Ag4IrCu (space group I422, No. 97), on the lattice of Mg4IrCu | DFT (r2SCAN) | density of states within about 0.2 eV of the Fermi energy: 0.424 states/eV per atom | intraband plasma frequency ωp (isotropic average): 3.542 eV | intraband plasma energy for polarisation parallel to the basal plane: 3.437 eV | bare c-axis plasma frequency ωp,c: 3.745 eV | (ρλ)_avg over directions: 21.17 10⁻¹⁶ Ω m² | ab-plane ρ × λ: 22.62 10⁻¹⁶ Ω m²
ScS (space group P-6m2) | PET-OMAD-S (machine-learned potential) | Voigt–Reuss–Hill shear modulus: 66.67 GPa | E_VRH: 162.9 GPa | elastic constant C11: 168.0 GPa | elastic constant C12: 41.18 GPa | elastic constant C13: 63.10 GPa | elastic constant C33: 222.2 GPa
MgCd2Zn2O5 (space group R3m, No. 160), +2% biaxial strain in the (10-10) plane | HISS | calculated band gap: 2.5 eV
Ba3Sc2Cu2O5S2 (space group I4/mmm, No. 139), -2.25% uniaxial strain along [001] | DFT (r2SCAN) | static relative permittivity: 22
MnFe2Co (space group R-3m, No. 166) | hybrid DFT (HSE06) | calculated band gap: 0.0 eV
Fe7Pd (space group Im-3m) | v2-sregTM | calculated band gap: 0.0 eV
InGaAl2Sb3As (space group Cm, No. 8) | mBEEF (remark: doubtful) | me*: 0.15 m₀
BaRh3Al2 (space group P6/mmm, No. 191), on the lattice of BaRh3Sn2 | DFT (r2SCAN) (remark: doubtful: the k-mesh, or the interpolation on it, may be too coarse) | density of states within about 0.2 eV of the Fermi energy: 0.519 states/eV per atom
SiGe (space group P-6m2, No. 187), +3.6% shear strain between [0001] and [11-20] | DFT (r2SCAN) (remark: without LO-TO splitting) | highest optical phonon frequency at Γ: 467 1/cm [measured: Si0.5Ge0.5 (diamond-type random alloy, Fd-3m): highest zone-centre phonon = 490 cm⁻¹ (film, 300 K, Raman scattering)]
Li2MgThTe4 (space group P2/m, No. 10) | DFT-PBEsol | Debye temperature derived from elastic moduli: 197.0 K
Y2IrSi (space group Amm2, No. 38), -1% uniaxial strain along [001] | mBEEF | density of states within about 0.2 eV of the Fermi energy: 0.653 states/eV per atom | average vF: 3.305 10⁵ m/s
cubic boron nitride, +2.4% uniaxial strain along [001] | DFT-PBEsol (remark: without LO-TO splitting) | highest optical phonon frequency at Γ: 1035 1/cm [measured: unstrained BN (zinc blende, F-43m): highest zone-centre phonon = 1055 cm⁻¹ (UV Raman)]
Sr3CaRh6Mg2 (space group R3m) | DFT-PBEsol (remark: doubtful: the average over energy may be far from the value at the Fermi level itself, and can even change the other way) | density of states within about 0.4 eV of the Fermi energy: 0.943 states/eV per atom
AuInS2 (space group P-4m2, No. 115) | PET-OMAD-S (machine-learned potential) (remark: without LO-TO splitting) | highest optical phonon frequency at Γ: 279 1/cm
TaFeCoSi (space group F-43m, No. 216) | DFT-PBEsol | Debye temperature derived from elastic moduli: 403.6 K
NbMo4Si (space group Amm2, No. 38) | HISS | volume per atom: 15 Å³/atom